Compound, Space group, Case, measured, Method, Calculated minimum direct energy gap [eV]
HfZrS2Se2, #8, -, -, HSE06 hybrid DFT, 1.154
Mg3Hg3Zn2Se8, #35, in the unit cell of Cd3Hg3Zn2Se8, -, DFT-LDA, 0.605
Sc3InN4, #12, biaxially strained by +2% in the (001) plane, -, LDA (VWN), 1.346
In2Ga3AsN4, #1, uniaxial strain ∥ [001]: +1.6%, -, HSE06@PBE, 1.106
ZnSn4S5, I4/mmm, -, -, DFT (PBE), 0.899
GaAl2Sb3, #156, biaxially strained by +0.8% in the (10-10) plane, -, GW (G₀W₀@PBE), 0.977
GeSiO4, #166, -, -, AM05, 3.652
LiSbS2, #166, uniaxial strain ∥ [11-20]: -1%, -, PBE0@PBE, 2.029
Ge3Si, #115, "(100)-plane biaxial strain: -3%, cell clamped out of plane", -, r2SCAN meta-GGA, 0.445
InGe2SbS5, -, atomically thin sheet, -, HSE06 hybrid DFT, 1.225
zinc-blende GaP, F-43m, -, smallest direct gap 2.78 eV (E0 end point of the alloy series), GW (G₀W₀@LDA), 2.616
Cs5RbBr6, #10, -, -, GW (G₀W₀@PBE), 6.545
GeSiN2O, #8, uniaxial strain ∥ [001]: -1.2%, -, RPBE, 3.777
Pb2HfTiO6, #99, biaxially strained by +0.75% in the (100) plane, -, AM05, 2.800
SnSi5C6, Cm, +1.5% uniaxial strain along [001], -, TPSS, 2.394
ScAlN2, Cm, +1.5% uniaxial strain along [001], -, r2SCAN meta-GGA, 3.361